PBEsol predicts that BaGdO2 (space group R-3m) (remark: without LO-TO splitting) has a maximum zone-center phonon frequency (no LO-TO splitting) of 378 1/cm. LDA gives ordered Rb₀.₈K₀.₂I(100) surface (space group I4/mmm, No. 139) (10.2 Å thick film) an electron affinity of 2.30 eV. PBEsol gives Ga_{Zn} (site 2 of 8) in Zn₈S₃Se₄Te (space group P3m1, No. 156) (1 in every 24 substituted) a theoretical E_LUMO − E_HOMO of 0.000 eV. LDA gives Sc₂N(001) surface (space group I4₁/amd, No. 141) (7.1 Å thick film) a workfunction of 2.42 eV. r²SCAN predicts that V₂MoGe₂ (space group P4/mbm, No. 127) has a mean atomic volume of 14.4 Å³ per atom. HSE06 predicts that LiCaGaN2 (space group P21/c) has a cell parameter a of 5.767 Å, a length of lattice vector b of 6.909 Å and a c-axis length of 5.871 Å. Experiment gives it a = 5.79, b = 6.969, c = 5.895 Å (on the paper's own axes). BEEF-vdW predicts that Sc₂NO (space group C2/c, No. 15) has a near-Fermi-level density of states (DOS, window half-width ≈ 0.4 eV) of 0.275 states/eV per atom. HSE06 gives Mn_{V} in Ti₄VN₄ (space group I4/m, No. 87) (1 in every 4 substituted) a near-Fermi-level density of states (DOS, window half-width ≈ 0.4 eV) of 0.280 states/eV per atom, a spin polarization ratio near the Fermi energy of -20.04 %, a net magnetic moment of the simulation cell (spin only) of 4.078 μB and a largest on-site spin moment of 2.635 μB. PBEsol predicts that the (11-20) surface of Hf2GeN (space group P63/mmc) (8.0 Å film) has a workfunction of 3.53 eV. HSE06 predicts that Ti₅As₂S (space group Pbam, No. 55) (remark: doubtful: it includes the strain energy of another functional's geometry) has a ΔHf of -1.09 eV per atom. BLYP predicts that Sb_{Sn} in SnC (space group R3̄m, No. 166) (1 in every 14 substituted) (remark: doubtful: it includes the strain energy of another functional's geometry) has a substitutional energy of 1.11 eV. HSE12+SOC predicts that Rh₃Al₄(0001) surface (space group R3̄m, No. 166) (20.2 Å thick film) has a workfunction of 4.51 eV.